Crystal	Symmetry	System	Method	Remark	Result	expt.
reconstructed hydroxylated tetragonal SrTiO₃(001), SrO-terminated, with OH bridging two Sr and lattice OH, after replacing 1.7 OH per nm² by F	-	cell area 1.21 nm²	rev-vdW-DF2//r2SCAN+rVV10	-	shift of the vacuum level from the unmodified surface (against the potential deep in the slab) 0.55 eV	-
amorphous InGaZnO4 (cooled at 3 K/ps)	-	O atom (neighbours Ga at 1.87 Å (which has 4 O), Ga at 1.95 Å (6 O), In at 2.07 Å (5 O)), defect-free, quenched sample 5, 1 eV broadening, energy scale calibrated to ZnO's measured peak	LAK with a full core hole on r2SCAN geometries	not checked against measurements; a learned potential made the glass	peak cross-section of the O K-edge absorption (1st of 4 peaks) 1.04 Mb; peak cross-section of the O K-edge absorption (2nd of 4 peaks) 0.86 Mb; peak cross-section of the O K-edge absorption (3rd of 4 peaks) 0.69 Mb; peak cross-section of the O K-edge absorption (4th of 4 peaks) 0.35 Mb	-
OsAl	Pm3̄m	vacancy-mediated Ag diffusion, Al-substitutional, in a pair with V_Al, rich limits at Δμ_i = 0 or zero vacancy formation energy, whichever is reached first, without other compounds	r2SCAN	this method missed its lab check; an upper bound; diffusion in real samples may be far faster	activation energy of diffusion with equilibrium vacancies (Os-rich) 4.84 eV; activation energy of diffusion with equilibrium vacancies (Al-rich) 5.73 eV	-
HfB₂	P6/mmm	-	r2SCAN	-	formation energy -1.09 eV/atom	formation enthalpy -328.5 kJ/mol (298 K, fluorine bomb calorimetry)
gaseous Ir(iPr-amd)	-	name: (N,N'-diisopropylacetamidinato)iridium	G0W0@ωB97X-D3(BJ)//ωB97X-D3(BJ)	not checked against measurements	binding energy of occupied level 25 (counted from the highest, with levels of like energy grouped) 26.9 eV; binding energy of occupied level 26 (counted from the highest, with levels of like energy grouped) 29.3 eV	-
layer of (001)-oriented m-HfO₂ with an amorphous SiO₂ underlayer	-	O atom (bonded to 2 Si at 1.60 to 1.64 Å with an angle of 133°; 5.9 Å from the defect's centre; 2.5 Å into the amorphous SiO2 from the interface) at an O vacancy (charge 0; 3.4 Å into the amorphous SiO2 from the interface) in a stack	HSE06 ΔSCF	atoms' shifts narrowly missed their lab check; one small model of the interface; includes this model's interface dipole	core-level O 1s binding-energy shift (relative to the mean line inside the monoclinic HfO2 without the defect) 1.42 eV	-
clean AlAs(001)-c(4×4)β	-	reaction PH2C(CH3)3(g) → PHC(CH3)3* + H* (dissociative adsorption) at the two atoms of one dimer (bare As and bare As), the dimer is the middle one of its block, 1.28 nm² cell	RPBE//r2SCAN+rVV10	not checked against measurements	adsorption energy before reaction (negative if bound) 0.17 eV; reaction energy (from the separated reactants to the product, at the best site found) 0.47 eV	-
SiH₂Cl₂* → SiH₂Cl* + Cl* step on TaSi₂(101̄2) with Si termination and 9.2 Cl per nm² preadsorbed	-	A = 1.53 nm²	RPBE//rev-vdW-DF2	the layer has a lower arrangement that the search missed; the surface itself rearranges; counts from the reactant's rearranged layer; the top may be too high, as its layer is in a higher form than the reactant's; may include a further rebuilding of the surface; the layer is metastable; only an estimate, as no saddle converged	energy of the transition state relative to the gas-phase reactant 4.21 eV	-